Compound, Space group, System, Functional, Remark, ω_max(Γ) [cm⁻¹], expt.
tungsten mononitride, P6₃/mmc, -, DFT (PBEsol), without LO-TO splitting, 484, -
antifluorite Rb2S, Fm-3m, -, DFT (LDA), without LO-TO splitting, 161, -
PbGaSnH, P3m1, -, DFT (r2SCAN), without LO-TO splitting, 1354, -
Al₃Ag, P6̄m2, -, DFT (PBEsol), without LO-TO splitting, 302, -
lanthanum scandate, P6̄m2, -, DFT (LDA), without LO-TO splitting, 665, -
rock-salt CsF, Fm-3m, -, DFT (PBEsol), without LO-TO splitting, 119, "CsF (Fm-3m): highest zone-centre phonon = 127 cm⁻¹ (film, far-infrared transmission)"
AlB2-type scandium diboride, -, biaxially strained by -0.8% in the (101̄0) plane, CHGNet 0.3.0 (machine-learned potential), without LO-TO splitting, 573, -
kotulskite (palladium monotelluride), P6₃/mmc, -, DFT (PBEsol), without LO-TO splitting, 186, -
fluorite-type lutetium dihydride, -, biaxially strained by +0.75% in the (001) plane, vdW-DF-cx, without LO-TO splitting, 1229, "unstrained LuH2 (Fm-3m): highest zone-centre phonon = 1200 cm⁻¹ (powder, Raman spectroscopy)"
CuAu-ordered GaAlAs2, P-4m2, -, DFT (PBEsol), without LO-TO splitting, 367, -
Zr2As2S, P-3m1, -, DFT (PBEsol), without LO-TO splitting, 294, -
beryllium telluride, F4̄3m, -, PET-OMAD-S (machine-learned potential), without LO-TO splitting, 468, "BeTe (F-43m): highest zone-centre phonon = 461 cm⁻¹ (film, Raman scattering)"
NbTaZr₂N₄, P6̄m2, -, MACE-MPA-0 (machine-learned potential), without LO-TO splitting, 623, -
Cd₂CaAs₂, P3̄m1, -, DFT (PBEsol), without LO-TO splitting, 185, -
Al₂CuTi, P3m1, -, DFT (r2SCAN), without LO-TO splitting, 332, -
zinc-blende ZnS, F-43m, +2.4% biaxial strain in the (001) plane, DFT (LDA), without LO-TO splitting, 288, "unstrained ZnS (F-43m): highest zone-centre phonon = 277.5 cm⁻¹ (16 K, Raman scattering)"
AlRu₂W, Fm3̄m, -, DFT (LDA), without LO-TO splitting, 317, -
cesium silver antimony chloride double perovskite, Fm3̄m, -, PET-OMAD-S (machine-learned potential), without LO-TO splitting, 268, "highest zone-centre phonon = 288 cm⁻¹ (powder, Raman)"
BaMg2Sb2, P-3m1, -0.8% biaxial strain in the (0001) plane, DFT (PBEsol), without LO-TO splitting, 238, -
HfMoCN, P3m1, -, DFT (PBEsol), without LO-TO splitting, 717, -
β-brass (CuZn), Pm-3m, +1% biaxial strain in the (111) plane, DFT (PBEsol), without LO-TO splitting, 215, -
B2 AgMg, -, -, DFT (PBEsol), without LO-TO splitting, 210, -
WVC, Pmn2₁, -, PET-OMAD-S (machine-learned potential), without LO-TO splitting, 720, -
TiZr₂N, P6₃/mmc, -, PET-MAD-S 1.6 (machine-learned potential), without LO-TO splitting, 452, -
molybdenum monoboride, Cmcm, with the lattice vectors of NbB, DFT (PBEsol), without LO-TO splitting, 604, -
Ir2CS, P63/mmc, -, DFT (r2SCAN), without LO-TO splitting, 384, -
ZrHf3N4, Pm-3m, -, PET-OMAD-S (machine-learned potential), without LO-TO splitting, 532, -
NaLi2P, Fm-3m, -, DFT (LDA), without LO-TO splitting, 360, -
rock-salt YS, Fm-3m, at 1 GPa, PET-OMAD-S (machine-learned potential), without LO-TO splitting, 300, -
CuAu-ordered GaAs₀.₅P₀.₅, -, -, DFT (PBEsol), without LO-TO splitting, 343, -
IrAgCu2, P3m1, -, DFT (r2SCAN), without LO-TO splitting, 240, -
L12 scandium trialuminide, -, -, DFT (PBEsol), without LO-TO splitting, 337, -